Computed values

PBEsol predicts that Co1 Fe1 Mn1 Ni5 in Pmm2, orthorhombic (+2.4% (001) biaxial strain) has a calculated band gap of 0.00 eV.
PBE+D3(BJ) gives Hf1 S2 in P6<sub>3</sub>mc, hexagonal a volume of 21.9 Å³/atom.
PBE gives cubic BaTiO3 in Pm-3m (-1% biaxial strain in the (111) plane) an energy relative to the unstrained cell of 3.288 meV/atom and a mean in-plane stress, positive in tension of -3.774 GPa.
LDA gives ordered MoS<sub>0.5</sub>SeTe<sub>0.5</sub> in P3m1, trigonal a calculated smallest direct gap of 0.865 eV.
r2SCAN gives KAsGeO in R3m a hole mass (harmonic mean over directions) of 1.014 m_e.
SevenNet-l3i5 (machine-learned potential) predicts that ZnSiO3 in Pbcm has a highest zone-centre vibration of the computed cell of 1140 cm⁻¹.
PBE predicts that Co2 Gd1 Ge1 Sn1 in I4mm, tetragonal has a formation energy of -0.43 eV/atom.
PBE predicts that wurtzite LiCl has a volume of 21.0 Å³/atom. When LiCl (Fm-3m) is measured, the volume is 17.00 Å³/atom (diffraction).